Computed values

Formula	Space group	experiment	Functional	Result
Ce6CdSi2S14	P3	-	DFT-r2SCAN	formation energy -1.9 eV per atom
C9H9ClN4O	P-1	volume 10.42 Å³/atom (293 K, diffraction)	r2SCAN+rVV10	volume 10 Å³ per atom
Rb3NiH5	P4/mbm	-	DFT-r2SCAN	hole mass (in the ab plane) 25 m_e; hole mass (along c) 15 m_e
C5H11F3N2	P-1	-	r2SCAN+rVV10	gap slope with pressure -109 meV/GPa; theoretical gap slope with log volume 1.60 eV; theoretical least direct gap slope with log volume 1.63 eV; hydrostatic bulk modulus 14.7 GPa
Mg3IrCu2In3	P-62m	-	DFT-r2SCAN	resistivity times mean free path along worst axis 20.1 ×10⁻¹⁶ Ω m²
Li2TiN2	P-3m1	-	DFT-r2SCAN	hole mass (in the ab plane) 0.34 m_e; hole mass (along c) 4.8 m_e
Ti6CN2	P42/mnm	-	DFT-r2SCAN	bulk modulus 209 GPa
Sc4ZnGa3	R-3m	-	DFT-r2SCAN	elastic constant (C11) 173 GPa; elastic constant (C12) 51.7 GPa; elastic constant (C13) 28.8 GPa; elastic constant (C33) 195 GPa; elastic constant (C44) 38.2 GPa; elastic constant (C14) -30.0 GPa
LaTiNbIr2	I-4m2	-	DFT-r2SCAN	quadrupole coupling size (Ti) 28.1 MHz; highest NQR line (Ti) 6.03 MHz; field gradient Vzz (Nb) 8.63 ×10²¹ V/m²; field gradient's asymmetry (Nb) 0.00; quadrupole coupling size (Nb) 66.8 MHz; highest NQR line (Nb) 11.1 MHz
La4PdZn	F-43m	-	DFT-r2SCAN	interband ε2 (3 eV) 7.9; interband ε2 (5 eV) 6.3
La4AuTe2Se	P2/m	-	r2SCAN+rVV10	permittivity at 633 nm (ε1) -0.32; permittivity at 633 nm (ε2) 4.9
Eu3PaO6	R-3	-	DFT-HSE06	theoretical band gap 0.0 eV
Ag2Ga3Al6	R-3m	-	DFT-r2SCAN	resistivity times mean free path along worst axis 12.6 ×10⁻¹⁶ Ω m²
C14H20CuN10O8	P-1	-	r2SCAN+rVV10 shifted to the HSE06 gap	refractive index at long wavelengths 1.65; electronic permittivity 2.74; refractive index at 589 nm 1.67; birefringence at long wavelengths 0.233; birefringence at 589 nm 0.246; Abbe number 47
Sr2InNpS6	P21/c	-	r2SCAN+rVV10	electrons per atom (filled shells, S 3p) 4.8; band centre from the valence band top (filled shells, S 3p) -1.99 eV
C14H12InN5O8	Aea2	-	r2SCAN+rVV10	electron mass (along a) 19 m_e; electron mass (along c) 29 m_e
RbNa2NbO4	I-42m	-	DFT-r2SCAN	quadrupole coupling size (Na) 4.94 MHz; highest NQR line (Na) 2.47 MHz; field gradient Vzz (Nb) -0.51 ×10²¹ V/m²; field gradient's asymmetry (Nb) 0.00; quadrupole coupling size (Nb) 3.98 MHz; highest NQR line (Nb) 0.664 MHz
Ba5Al2Se8	Cmce	-	r2SCAN+rVV10	volume 30 Å³ per atom
Bi6TeO12	R-3	-	DFT-r2SCAN	mean Bader charge (Bi) 1.96 e; mean Bader charge (Te) 3.42 e; mean Bader charge (O) -1.27 e
In8Bi	I4/mmm	-	DFT-r2SCAN	nearest neighbours (In–In) 3.26 Å; nearest neighbours (In–Bi) 3.34 Å
Rb3TeO4F	P-43m	-	DFT-r2SCAN	nearest neighbours (Te–O) 1.82 Å; nearest neighbours (Rb–O) 2.88 Å; nearest neighbours (Rb–F) 2.95 Å
CsDy2CuS4	Cmcm	-	DFT-r2SCAN	hole mass (along a) 1.1 m_e; hole mass (along c) 3.0 m_e; hole mass (along b) 6.2 m_e
Mn2TiAl	P4/mmm	-	DFT-r2SCAN	interband ε2 (3 eV) 17; interband ε2 (5 eV) 11
C20H36Sn2	P-1	-	r2SCAN+rVV10	field gradient Vzz (Sn) 11.4 ×10²¹ V/m²; field gradient's asymmetry (Sn) 0.40